At the r²SCAN level, orthorhombic CaVO₃ shows a formation energy from the elements of -3.02 eV/atom. According to r²SCAN, the strontium copper oxide SrCu₂O₃ (No. 65) has a formation energy from the elements of -1.54 eV/atom. According to r²SCAN, Ba2CdAs2 (Cmc21) has a formation energy from the elements of -1.16 eV/atom. At the r2SCAN+rVV10 level, the potassium palladium telluride K₂PdTe₂ (No. 71) shows a formation energy from the elements of -0.93 eV/atom. At the r²SCAN level, the lithium bismuth sulfide LiBiS₂ (No. 166) (spin-unpolarized) shows a formation energy from the elements of -0.85 eV/atom. At the r²SCAN level, NiAs-type ScTe shows a formation energy from the elements of -1.34 eV/atom. According to r²SCAN, MgPt₇(SO₄)₈ (No. 2) has a formation energy from the elements of -1.09 eV/atom. At the r²SCAN level, CuIn₃P₂Te₂ (No. 115) shows a formation energy from the elements of -0.36 eV/atom. According to r2SCAN+rVV10, SnH₃CPO₃ (No. 14) has a formation energy from the elements of -1.22 eV/atom. According to r²SCAN, intermetallic Y₂Pt₃In₅ (No. 36) has a formation energy from the elements of -0.86 eV/atom. According to r2SCAN+rVV10, Hg₁₉As₁₀Br₁₈ (No. 2) has a formation energy from the elements of -0.39 eV/atom. At the r2SCANh level, the magnesium zinc nitride Mg₅ZnN₄ (No. 59) shows a formation energy from the elements of -0.70 eV/atom. According to r²SCAN, the lithium zirconium germanide LiZrGe (No. 129) has a formation energy from the elements of -0.67 eV/atom. According to r2SCAN+rVV10, the magnesium gallium tin arsenide MgGa₂SnAs₄ (No. 82) has a formation energy from the elements of -0.40 eV/atom. According to HSE, the lithium aluminum oxide LiAlO₂ (No. 122) has a formation energy from the elements of -2.81 eV/atom. In experiments on LiAlO2 (P41212), the formation enthalpy is -1190 kJ/mol (298 K, Kubaschewski's thermochemical tables). At the r²SCAN level, Nb2Ru5Si3 (R-3m) shows a formation energy from the elements of -0.52 eV/atom. According to r2SCAN+rVV10, AsPO₄ (No. 62) has a formation energy from the elements of -1.92 eV/atom. According to r²SCAN, the niobium vanadium phosphide NbVP (No. 62) has a formation energy from the elements of -0.99 eV/atom. At the r²SCAN level, intermetallic La₂Zn₅In (No. 38) shows a formation energy from the elements of -0.42 eV/atom. At the r2SCAN+rVV10 level, Ca4Al2Si2O11 (C2) shows a formation energy from the elements of -3.36 eV/atom. According to r²SCAN, the barium calcium oxide BaCa₂O₃ (No. 164) has a formation energy from the elements of -2.98 eV/atom. According to r2SCANh, Ba₈Sr₈Ti₁₅GeO₄₈ (No. 107) has a formation energy from the elements of -3.39 eV/atom. According to r2SCAN+rVV10, the sodium scandium hafnium oxide NaScHfO₄ (No. 26) has a formation energy from the elements of -3.48 eV/atom. At the r²SCAN level, AlSiSe (No. 166) shows a formation energy from the elements of -0.59 eV/atom. At the r²SCAN level, the lutetium bismuth rhenium oxide Lu₁₅Bi₁₆ReO₄₈ (No. 1) shows a formation energy from the elements of -2.43 eV/atom. According to r²SCAN, the titanium tantalum indium carbide Ti₂TaInC₂ (No. 194) has a formation energy from the elements of -0.84 eV/atom. At the r²SCAN level, thortveitite (Sc2Si2O7) (C2/m) shows a formation energy from the elements of -3.44 eV/atom. According to r²SCAN, Ti4SiN2 (P63/mmc) has a formation energy from the elements of -1.33 eV/atom. According to r²SCAN, intermetallic TiAl₅ (No. 65) has a formation energy from the elements of -0.21 eV/atom. At the HSE level, the lanthanum indium oxide La₃In₅O₁₂ (No. 230) shows a formation energy from the elements of -2.33 eV/atom. According to r²SCAN, AuGeAs (C2) has a formation energy from the elements of -0.10 eV/atom. According to r2SCANh, Ag16GaB15Se32 (I-4) has a formation energy from the elements of -0.18 eV/atom.